First-principles data

indium scandium oxide (InScO3) [R3c] was studied in DFT-PBE, where its atomic volume equals 12.6 Å³ per atom. Within rev-vdW-DF2, cadmium tin sulfide (CdSnS2) [P4mm] (at 1 GPa) is found to have an atomic volume of 23.4 Å³ per atom. Within PBE+U, MgTl2FeF7 [Imma] is found to have a highest spin magnetic moment among all atomic sites of 4.430 Bohr magnetons. Ti2NbCo9 [Cmmm] (+3.6% uniaxial strain along [100]) was studied in DFT-PBEsol, where its D(E) averaged from about 0.4 eV below to about 0.4 eV above EF equals 1.356 states/eV per atom, its elastic strain energy equals 13.88 meV/atom and its uniaxial tensile stress (negative in compression) equals 10.84 GPa. Within DFT-PBE, Ge7S3Se4 [R3m] (R3m order with 43% unlike pairs) is found to have an atomic volume of 22.8 Å³ per atom. Within GW (G0W0@PBEsol), cadmium platinum hydride (CdPtH6) [R-3] (at 3 GPa) is found to have a calculated direct gap Eg,dir of 3.202 eV. zinc-blende AgBr (+1% biaxial strain in the (001) plane) was studied in DFT (r2SCAN), where its atomic volume equals 30.4 Å³ per atom. Experiment gives unstrained AgBr (Fm-3m) a volume of 24.07 Å³/atom (diffraction). Within DFT (r2SCAN), lanthanum platinum boride (LaPt3B) [P6/mmm] is found to have an atomic volume of 17.6 Å³ per atom. Within DFT-PBE, SiGe [R-3m] is found to have a lowest zone-center optical phonon frequency (negative if imaginary) of 76.84 cm⁻¹. Within HSE03, Ga2GeSiO7 [Cm] (on the lattice of In2GeSiO7) is found to have a calculated bandgap energy of 3.12 eV. GeNb2O6 [R3] was studied in RPBE (remark: doubtful: it includes the strain energy of another functional's geometry), where its ΔHf equals -2.16 eV atom⁻¹. Within DFT-PBEsol, cobalt molybdenum germanide (CoMoGe2) [P2_1] (+1% uniaxial strain along [010]) is found to have a unit-cell edge length a of 4.803 Å, a b lattice parameter of 4.760 Å, a lattice parameter c of 4.824 Å, a theoretical density of 9.038 g/cm^3, a mean nearest-neighbour (NN) spacing of 2.408 Å and a smallest first-neighbour distance of cobalt of 2.357 Å.